We ran r2SCAN+D3(BJ) on BeMg3Se2Te2 in Pmm2 and found that its total (electronic + ionic) dielectric constant is 8.0.
We ran hybrid DFT (HSE06) on TaFeNi2 in I4/mmm and found that its calculated bandgap is 0.00 eV.
We ran MACE-MPA-0 (machine-learned potential) on Cu2Sn3Al in Fmm2 (-2.4% uniaxial deformation along [010]) and found that its lowest optical-branch frequency at the BZ center (negative for an imaginary mode) is 56.03 cm⁻¹.
When Rb3KCl4F4 in Amm2 (+5.4% [001]/[100] shear strain) is calculated with HLE17, the calculated minimum vertical band gap is 3.592 eV.
We ran DFT-PBEsol on PdAgC2 in R-3m and found that its bulk modulus B_0 is 168 GPa.
We ran BEEF-vdW on BiAg2In in Pmmn (remark: doubtful: it relaxed to a cell whose proportions differ from the given one's by over 8%) and found that its density of electronic states g(E) within roughly 0.2 eV on either side of the Fermi level is 0.399 states/eV per atom.
When Al2GaScN4 in Cm is calculated with DFT-PBEsol, the v_t (polycrystal) is 4.427 km s⁻¹ and the Debye temperature Θ_D from the average sound velocity is 651.0 K.
When RuWVTa in P4mm (-1.5% uniaxial deformation along [110]) is calculated with DFT-PBEsol (remark: doubtful: differences from other cells or methods may come from unequal k-meshes, smearings or other settings), the lowest optical-branch frequency at the BZ center (negative for an imaginary mode) is 116.7 cm⁻¹.
When C40 TiSi2 is calculated with hybrid DFT (HSE06), the heat of formation is -0.56 eV atom⁻¹. Experiment gives TiSi2 (Fddd) a formation enthalpy of -171 kJ/mol, or -0.591 eV/atom (solute-solvent drop calorimetry).
When InZn2Cu3Hf3Mg3 in Imm2 is calculated with PET-MAD-S 1.6 (machine-learned potential), the cell volume per atom is 16.9 A^3/atom.
When Li3SbSeS3 in Cm is calculated with hybrid DFT (HSE06), the calculated bandgap is 3.04 eV.
When CsMgAgTe2 in I-4m2 is calculated with DFT (r2SCAN), the heat of formation is -0.96 eV atom⁻¹.
We ran DFT (r2SCAN) on Zn4PbGeO8 in F-43m and found that its heat of formation is -1.48 eV atom⁻¹.
We ran DFT (r2SCAN) on In3Y in I4/mmm and found that its room-temperature resistivity is 20.9 μΩ cm. In the lab, In3Y (Pm-3m) shows a resistivity of 8 μΩ cm (single crystal, 295 K, four-wire resistance).
When ZnPt3CaSr in R3m is calculated with r2SCAN+SOC, the density of electronic states g(E) within roughly 0.2 eV on either side of the Fermi level is 0.280 states/eV per atom.
When NiCoGeSi in Pmc21 is calculated with SevenNet-0 (machine-learned potential), the cell volume per atom is 12.6 A^3/atom.
We ran v2-sregTM on MgMoAu2 in P4/mmm and found that its density of electronic states g(E) within roughly 0.2 eV on either side of the Fermi level is 0.509 states/eV per atom and its mean carrier speed at the Fermi energy is 5.570 10⁵ m/s.
We ran DFT (r2SCAN) on In2YCsI5Br in P1 (remark: doubtful) and found that its m_e* is 2.06 m_e.
When Zr3S4Te2 in P-3m1 (+0.5% biaxial strain in the (0001) plane) is calculated with rVV10, the cell volume per atom is 26.0 A^3/atom.
We ran MS0 on ZnHg3MgTe5 in R3m (under an applied pressure of 6 GPa) (remark: doubtful: the gap is so narrow that the bands may be crossed or inverted) and found that its calculated bandgap is 0.13 eV.
We ran DFT (r2SCAN) on CuAg3Cl4 in I-42m ((100) plane strained biaxially by +3.6%, remaining dimensions unchanged) (remark: without LO-TO splitting) and found that its highest-frequency Γ mode without LO–TO splitting is 206 cm⁻¹.
When AuMgKSe2 in P2/c is calculated with hybrid DFT (HSE06), the calculated minimum vertical band gap is 3.233 eV.
We ran r2SCANh on Cs3Au2Br in Immm (at 3 GPa) and found that its calculated bandgap is 2.63 eV.
We ran MGGAC on Fe2MnTi3 in P4/mmm (under an applied pressure of 2 GPa) and found that its net spin moment is 0.10 μ_B/atom.